Within PBEsol, a (010)-oriented surface of monoclinic hafnium oxide (7.8 Å thick) is found to have a VBM depth below vacuum of 3.73 eV.

A nanosheet of tin monoxide [Pmn21, orthorhombic] (number of layers: 2) was studied in PBE0@PBE, where its VBM depth below vacuum equals 6.13 eV. Measurements on SnO (P4/nmm) find an ionisation energy of 4.65 eV (film, p-type, measured in air, photoelectron spectroscopy in air).

Within r²SCAN+D3(BJ), a nanosheet of Bi6TeS5Se3 (remark: doubtful) is found to have a VBM depth below vacuum of 6.29 eV.

Bi_Sb^0 in a sheet of BiSbTe3 (supercell of 20 atoms) was studied in PBE, where its VBM depth below vacuum equals 5.24 eV.

A slab cut parallel to the (110) plane of potassium hexafluorosilicate (approximately 12 Å thick) was studied in PBE, where its VBM depth below vacuum equals 8.26 eV.

Within LAK, a (11-20)-oriented surface of wurtzite cadmium sulfide [P63mc, hexagonal] (8.3 Å thick) is found to have a VBM depth below vacuum of 6.52 eV. As measured, CdS (P63mc) has an ionisation energy of 7.21 eV.

Within PBE, a (001) film of TiO2 (about 9 Å thick, with S for the outermost O) is found to have a VBM depth below vacuum of 6.00 eV.

Within LDA, a (111)-oriented surface of frankdicksonite (barium fluoride) (7.2 Å thick) is found to have a VBM depth below vacuum of 7.54 eV.

The (11-20) surface of NaBiSSe [R3m] (8.2 Å film) was studied in PBE, where its VBM depth below vacuum equals 4.78 eV.

Within PBEsol, a (11-20)-oriented surface of wurtzite zinc sulfide (3.8 Å thick) is found to have a VBM depth below vacuum of 6.31 eV. Measurements on ZnS (phase not stated) find an ionisation energy of 7.5 eV (photothreshold).

Within PBE, a (010)-oriented surface of In3Al2PAs4 [Cm, monoclinic] (8.4 Å thick) is found to have a VBM depth below vacuum of 5.18 eV.

Within HSE06@PBE, a sheet of SnHfO3 [R-3] (1 layer) is found to have a VBM depth below vacuum of 6.21 eV.

A (11-20)-oriented surface of SnGe [R-3m, rhombohedral] (6.4 Å film with H-terminated surfaces) was studied in LDA, where its VBM depth below vacuum equals 4.79 eV.

A (010)-oriented surface of InGaN2 [Pmc21, orthorhombic] (17.7 Å thick) was studied in HSE06@PBE, where its VBM depth below vacuum equals 5.86 eV.

Within LDA, the (110) surface of zinc-blende CdTe [F-43m] (11.3 Å film) is found to have a VBM depth below vacuum of 5.38 eV. Measurements on it find an ionisation energy of 5.78 eV ((110) face, photothreshold).

Within LDA, a nanosheet of germanium phosphide [C2/m, monoclinic] (layer number N = 1) is found to have a VBM depth below vacuum of 5.79 eV.

A (110)-oriented surface of chalcopyrite cadmium germanium arsenide [I-42d, tetragonal] (8.4 Å thick) was studied in PW91, where its VBM depth below vacuum equals 4.93 eV.

The (010) surface of Sc4AlInN6 [C2/m] (14.1 Å film) was studied in PBEsol, where its VBM depth below vacuum equals 3.46 eV.

A sheet of BN [Fmm2] (1 layer) was studied in HSE06@PBE, where its VBM depth below vacuum equals 6.64 eV.

The (100) surface of InAlO3 [C2/m] (12.8 Å film) was studied in PBE+D3(BJ), where its VBM depth below vacuum equals 6.78 eV.

A (11-20)-oriented surface of AlBAs2 [R3m, rhombohedral] (3.7 Å thick) was studied in revPBE+D3(BJ), where its VBM depth below vacuum equals 5.42 eV.

A (010)-oriented surface of zinc germanium nitride [P21/c, monoclinic] (15.9 Å thick) was studied in HSE06@PBE, where its VBM depth below vacuum equals 6.87 eV.

A slab cut parallel to the (001) plane of cadmium oxide (≈12 Å thick, Cd → Sr substitution at the outermost Cd sites) was studied in r²SCAN, where its VBM depth below vacuum equals 2.96 eV.

Within r²SCAN+rVV10, a nanosheet of orthorhombic germanium monosulfide (layer number N = 1) is found to have a VBM depth below vacuum of 5.28 eV. Experiment gives GeS (orthorhombic layered, Pnma) an ionisation energy of 5.74 eV (XPS).